When the (100) facet of orthorhombic Ir5Ti (Cmmm) (7.6 Å film) is calculated with rev-vdW-DF2, the electron work function is 5.25 eV. When a Sn dopant on a Sb site (SnSb) (site 2 of 3) in monoclinic Al6AsSb5 (C2) (1 in 20) is calculated with BEEF-vdW (remark: doubtful: it includes the strain energy of another functional's geometry), the substitution energy E_sub is 1.14 eV. We ran MACE-MPA-0 (machine-learned potential) on a neutral La vacancy (VLa) in tetragonal In10NiLa2 (I4/mmm) (26-atom cell, from the pure elements) and found that its formation enthalpy is 2.24 eV. We ran r2SCAN on pyrochlore indium germanate and found that its calculated energy band gap is 2.02 eV. As measured, In2Ge2O7 (C2/m) has a band gap of 4.43 eV. We ran MACE-MPA-0 (machine-learned potential) on the (11-20) facet of rhombohedral ruthenium (R-3m) (5.4 Å film) and found that its surface energy γ is 3.00 J/m2. When the (100) facet of tetragonal NiCs2Br5 (I4mm) (7.5 Å film) is calculated with HSE06, the net spin moment is 0.12 μB per atom. When Mo6BiSe8 (R-3) is calculated with LDA, the density of states within about 0.4 eV of the Fermi energy is 0.427 states/eV per atom. When hexagonal AlTa3B8 (P6/mmm) is calculated with vdW-DF-cx (remark: doubtful: the average over energy may be far from the value at the Fermi level itself, and can even change the other way), the density of states within about 0.4 eV of the Fermi energy is 0.240 states/eV per atom. When an As dopant on a Si site (AsSi) (site 5 of 8) in monoclinic GeSi4C2 (Cm) (1 in 24) is calculated with r2SCAN+SOC, the density of states within about 0.4 eV of the Fermi energy is 0.171 states/eV per atom. When monoclinic Bi2In3Sr2 (C2/m) is calculated with rVV10 (remark: doubtful: it includes the strain energy of another functional's geometry), the formation energy from the elements is -0.40 eV/atom. When a neutral K vacancy (VK) in tetragonal CaKRbH4 (I4mm) (35-atom cell, from the pure elements) is calculated with PET-OMat-S (machine-learned potential), the formation enthalpy is 2.17 eV. When the (110) facet of tetragonal Ni5Pt3 (P4/mmm) (5.6 Å film) is calculated with MACE-MPA-0 (machine-learned potential), the surface energy γ is 2.02 J/m2. When the (10-10) facet of hexagonal GaAu2Mg (P6_3/mmc) (3.8 Å film) is calculated with r2SCAN, the surface energy γ is 1.23 J/m2. We ran HISS on the (010) facet of orthorhombic In2Pt3Sb (Cmcm) (10.6 Å film) and found that its calculated energy band gap is 0.00 eV. When Zr2AgIn (P4/mmm) is calculated with PET-MAD-S 1.6 (machine-learned potential), the formation energy from the elements is -0.19 eV/atom. We ran MACE-MPA-0 (machine-learned potential) on oP10-chromium tetraboride and found that its volume per atom is 7.5 Å^3/atom. Measurements on CrB4 (Immm) find a volume of 7.45 Å³/atom (diffraction).